Formula, Space group, Case, expt., Theory, Remark, Result
Ag3Cu3In2, Pmm2, -, -, PBEsol, -, ΔHf 0.2 eV per atom
2H-SiC, P63mc, "P_C defect, 1 in 24", "undoped SiC (2H, P63mc): band gap = 3.2 eV", PBEsol, -, calculated largest gap near EF 1.903 eV; calculated gap between the highest occupied and lowest unoccupied levels 0.000 eV
CdBe3SSe3, R3m, "Sb_S defect, 1 in 4", -, r²SCANh, doubtful, net spin magnetisation per cell 1 Bohr magnetons
Sn2GeSi, P3m1, "Ga_Si defect (next to 1 Ge and 3 Sn), 1 in 8", -, r²SCAN, doubtful, substitutional energy -0.4 eV
Li2SrNb2O7, Cmcm, "neutral V_Nb defect, 24-atom cell", -, PBE, -, maximum local spin moment 0.763 Bohr magnetons
CaLaCu4Ge4, C2/m, -, -, PET-OMAD-S (machine-learned potential), -, lowest optical phonon frequency at Γ (imaginary shown as negative) 42.00 cm-1
NbAs, P-6m2, "W_Nb defect, 1 in 18", -, PBE, -, substitutional energy 1.3 eV
Mg4SSeTe2, Pmm2, -, -, PBEsol, -, electron effective mass m* 0.22 m_e
BiSb, R3m, "(11-20) surface, 4.4 Å film", -, TPSS, doubtful, workfunction 4.3 eV
Ba3LaAs2, Immm, "(100) facet, 4.7 Å film", -, r²SCAN, -, calculated band-gap energy 0.0 eV
Ga2AsP, P3m1, "neutral Ga-on-P antisite (site 2 of 3), 36-atom cell, from the pure elements", -, SevenNet-0 (machine-learned potential), -, E_form 1.4 eV
Ta3Nb3Ru2C4, P-3m1, "Ge_Ru defect, 25% Ge", -, PBE+SOC, -, electronic DOS in a window of about ±0.4 eV centered on the Fermi energy 0.534 states/eV per atom
SnGe2N4, Cc, "Fe_Ge defect (site 2 of 2), 12.5% Fe", -, WC, -, calculated largest gap near EF 0.569 eV; calculated gap between the highest occupied and lowest unoccupied levels 0.048 eV
Hf4ZrC5, R-3m, -, -, r²SCAN, -, electronic DOS in a window of about ±0.4 eV centered on the Fermi energy 0.130 states/eV per atom
PtS2, P-3m1, "sheet, 3 layers", "PtS2 (1T layered, P-3m1): band gap = 1.03 eV (few layers, film, 3.8 nm, 77 K, STS)", HSE06, -, calculated band-gap energy 1.1 eV
wurtzite HgS, P63mc, "(11-20) facet, 6.2 Å film", -, rSCAN, doubtful: it includes the strain energy of another functional's geometry, specific surface energy 0.2 J/m2
TiO2(B), C2/m, "(001) facet, 12.7 Å film", "TiO2 (rutile, P42/mnm): mean surface energy = 2.2 J/m² (calorimetry)", PBE, -, specific surface energy 0.4 J/m2
Si2C, C2221, "(010) facet, 7.3 Å film", -, PBE, -, calculated band-gap energy 0.0 eV
TaSn2S3Se3, -, "neutral V_Se defect (site 1 of 3) in a sheet, 27-atom cell", -, PBE, doubtful, workfunction 5.3 eV
MgSc2Ga2, P4/mbm, "(100) surface, 7.2 Å film", -, PBEsol, -, specific surface energy 1.6 J/m2
Na2TaNbO6, P4/m, -, -, PBE, doubtful: the cell and its end members may not have kept one structure, mixing energy relative to NaNbO3 and NaTaO3 in the P4/mbm structure 0.383 meV per atom
CsO, Immm, -, volume = 26.11 Å³/atom (diffraction), r²SCAN, -, volume 26 Å³ per atom
HfMoN2, P-6m2, "(11-20) facet, 5.5 Å film", -, r²SCAN, -, electronic DOS in a window of about ±0.2 eV centered on the Fermi energy 0.242 states/eV per atom
ZrCuSi2, P4/nmm, "In_Si defect (4-fold site), 1 in 16", -, PBE, doubtful: it includes the strain energy of another functional's geometry, substitutional energy 1.7 eV